compound & space group & system & method & remark & result & observed \\
\hline
Na2ThAs2 & P-3m1, no. 164 & using the Na2ThP2 cell parameters & MACE-MPA-0 (machine-learned potential) & - & arithmetic mean of the Voigt and Reuss shear moduli 25.19 GPa; Hill-averaged Young's modulus 66.77 GPa; c11 102.7 GPa; c12 50.17 GPa; c13 48.33 GPa; c33 80.36 GPa & - \\
CdHgZn4Se6 & P3m1, no. 156 & - & PBEsol & - & bulk elastic modulus 59 GPa & - \\
Sr2FeCuO4 & C2/m, no. 12 & at a pressure of 4.5 GPa & HSE06 & - & maximum first-shell bond length around oxygen 1.861 Å; relative change in volume ΔV/V_0 -6.455 % & - \\
Cs2UO4 (cesium uranate) & Cmmm, no. 65 & +3% uniaxial strain parallel to [100] & SG4 & - & computed direct band gap 2.083 eV & - \\
ordered NaBr0.5I0.5 & R-3m, no. 166 & - & MS0 & - & ΔE (vs. Imma phase) -5.77 meV per atom & - \\
WC2 & R-3m, no. 166 & - & r²SCAN+SOC & - & enthalpy of formation 1.1 eV/atom & - \\
chalcopyrite cadmium silicon arsenide & - & - & vdW-DF-cx & - & volume 24 Å³/atom & - \\
ScRhGe & P-62m, no. 189 & - & HSE06 & - & computed VBM–CBM gap 0.0 eV & - \\
Cd2As2O7 & P-1 & - & r2SCAN & - & harmonic mean of the directional hole effective masses 1.722 m₀; median energy of optical transitions 9.637 eV & - \\
Fe2Co3Pt2Ni & Amm2, no. 38 & - & PBEsol+DMFT & - & max. long-lived d moment (PM state) 2.405 μB; max. instantaneous d moment 2.672 μB & - \\
ReFe6Ge6 & P6/mmm, no. 191 & - & PET-OMat-S (machine-learned potential) & without LO-TO splitting & highest Γ-point phonon frequency 342 1/cm & - \\
In2Te3 & Fdd2 & - & PET-OMat-S (machine-learned potential) & doubtful: it relaxed to a cell whose proportions differ from the given one's by over 8% & volume 32 Å³/atom & In2Te3 (F-43m): volume = 35.18 Å³/atom (diffraction) \\
wurtzite magnesium telluride & P63mc, no. 186 & +1.8% shear deformation between [1-100] and [11-20] & HSE03 & - & computed direct band gap 3.085 eV; harmonic mean of the directional hole effective masses 0.470 m₀ & unstrained MgTe (β, wurtzite, P63mc): band gap = 3.49 eV (direct) \\
Sr2Au2Bi & Immm, no. 71 & - & r²SCAN+SOC & - & enthalpy of formation -0.8 eV/atom & - \\
GeF4 (germanium tetrafluoride) & C2/c, no. 15 & (010)-plane biaxial strain: +3% & HSE06+D3 & - & computed direct band gap 8.382 eV; E_strained − E_unstrained -0.131 meV per atom; avg. in-plane stress (+ = tension) 0.424 GPa & - \\
ScKS2O8 & C2/m & - & HSE06+BSE & - & binding energy of the lowest Q = 0 exciton 1.815 eV; lowest dipole-allowed exciton energy 4.819 eV; threshold energy for strong absorption (10 per micrometer) 4.834 eV; optical reflectivity at a wavelength of 589 nm 6.243 %; 589 nm refractive index 1.666 & ScKS2O8 (phase not stated): refractive index = 1.528 (single crystal, at 589 nm, in the basal plane, crystals regarded as uniaxial positive) \\